## ordered Ag5Te2Se0.5S0.5 (space group C2), under 6 GPa pressure
r2SCAN results
DOS within ~0.4 eV of E_F: 0.358 states/eV per atom

## ZnNi5 (space group P6/mmm)
r2SCAN results
DOS within ~0.2 eV of E_F: 0.975 states/eV per atom
near-E_F spin polarization: -67.04 %
maximum site-projected spin moment: 0.712 Bohr magnetons
ΔE relative to Cmmm: 247.6 meV/atom

## CuC4N6 (space group P42/mnm), lattice fixed to that of MnC4N6
PBEsol results
K_0: 16 GPa

## L12 VCo3, +0.8% equibiaxial strain in (001)
r2SCAN results
DOS within ~0.2 eV of E_F: 0.673 states/eV per atom
avg. Fermi velocity v_F: 3.047 10⁵ m/s
ΔE vs. the undeformed cell: 1.877 meV/atom
mean in-plane stress (negative in compression): 3.535 GPa

## SnCdSSe (space group P2/m)
r2SCAN results
mean Cd-site bond distance (CN = 6): 2.822 Å

## KIF6 (space group R-3m)
r2SCAN results
remark: doubtful
direction-averaged hole mass m_h (harmonic mean): 3.958 m_e

## BaMg2Si2O7 (space group C2/c), +2% uniaxial strain along [100]
r2SCAN results
min. optical phonon freq. at Γ (imag. as negative): 57.79 cm⁻¹
average electronic part of the relative permittivity: 2.727
n_avg (long-wavelength limit, mean over directions): 1.651

## La2Pt3ZnSn4 (space group P-4m2), biaxially strained by +3% in the (001) plane, cell otherwise fixed
r2SCAN results
mean distance to the closest neighbouring atom: 2.866 Å
shortest Sn–X distance (X in the first shell): 2.665 Å
maximum distance from Sn to its first-shell neighbors: 2.759 Å

## C14H12N2O4 (space group P-1)
LDA results
remark: doubtful
direction-averaged hole mass m_h (harmonic mean): 5.069 m_e

## KTlBa2Br6 (space group R3)
r2SCAN results
V/N: 42.8 Å³ per atom

## Cs4TiVF10 (space group C2/m)
MACE-MPA-0 (machine-learned potential) results
remark: without LO-TO splitting
highest-frequency Γ mode without LO–TO splitting: 451 cm⁻¹

## CaNb2O6 (space group Pbcn)
r2SCAN results
ΔH_f: -3.18 eV/atom
experimental value: formation enthalpy -2664 kJ/mol (powder, 298.15 K)

## ordered Ba0.5Ca0.5Cu2O3 (space group Pmm2)
r2SCAN results
V/N: 13.6 Å³ per atom

## Ti2IrPtNi2Zn2 (space group P-4m2)
PBEsol+DMFT results
largest persistent d-electron local moment in the paramagnet: 0.125 Bohr magnetons
largest instantaneous d-electron local moment: 1.591 Bohr magnetons
quasiparticle mass renormalisation: 1.253

## carbon bisulfide (space group Cmce), under 3 GPa pressure
r2SCAN results
direction-averaged hole mass m_h (harmonic mean): 0.805 m_e

## Sr2Mn4GaSi3 (space group Amm2)
HSEsol results
calculated energy band gap: 0.00 eV

## ordered AlP0.375Sb0.625 (space group P3m1), lattice fixed to that of Ga8P3Sb5
BEEF-vdW results
remark: doubtful: the gap is so narrow that the bands may be crossed or inverted
calculated energy band gap: 0.14 eV

## Tl3BiTe4 (space group I4/mmm)
PET-MAD-S 1.6 (machine-learned potential) results
V/N: 33.8 Å³ per atom

## GaAl6NAs6 (space group Cm)
PBEsol+D3 results
calculated direct band gap: 0.363 eV

## rock salt cadmium monosulfide, +1.2% equibiaxial strain in (111)
revM11 results
calculated energy band gap: 5.70 eV
experimental value: unstrained CdS (wurtzite, zincblende): band gap 2.42 eV (300 K, direct)

## Zr6SiSb2 (space group P-62m)
r2SCAN results
ΔH_f: -0.82 eV/atom

## MgRh6Pt (space group C2/m), under 7.5 GPa pressure
r2SCAN results
V/N: 13.7 Å³ per atom

## K2CdSnI6 (space group R3), -1% biaxial strain in the (0001) plane
HSE06 results
a: 8.321 Å
unit-cell edge length c: 21.50 Å
ρ: 4.138 g cm⁻³
mean distance to the closest neighbouring atom: 3.116 Å
shortest Cd–X distance (X in the first shell): 2.941 Å
maximum distance from Cd to its first-shell neighbors: 3.112 Å

## TiWNiAl5 (space group P2), -1.5% [010] uniaxial strain
PBEsol results
V/N: 14.3 Å³ per atom

## CrN (space group P63/mmc), -1% uniaxial strain along [1-100]
r2SCAN results
⟨ε_⊥⟩: 0.209 %

## copper(II) cyanamide (space group R-3m)
PBEsol results
calculated energy band gap: 0.00 eV

## Ti2Si5C7 (space group R3m), -2.25% equibiaxial strain in (0001)
PBEsol results
direction-averaged hole mass m_h (harmonic mean): 0.856 m_e
ΔE vs. the undeformed cell: 17.48 meV/atom
mean in-plane stress (negative in compression): -11.62 GPa

## Pb3Fe2O4Cl2 (space group I4/mmm)
LDA results
net spin moment: 0.61 μ_B/atom

## Lu2NO (space group R-3m)
BEEF-vdW results
remark: doubtful: it includes the strain energy of another functional's geometry
ΔH_f: -2.29 eV/atom

## GaAl5As6 (space group Pmm2), +1.2% equibiaxial strain in (001)
HSE06@PBE results
calculated direct band gap: 1.926 eV

## niobium(IV) telluride (space group P-6m2), -3% [1-100] uniaxial strain
rVV10 results
DOS within ~0.4 eV of E_F: 0.819 states/eV per atom
ΔE vs. the undeformed cell: 6.068 meV/atom
uniaxial stress (tension positive): -2.465 GPa

## ScZrP2 (space group R-3m)
PBEsol results
V/N: 17.9 Å³ per atom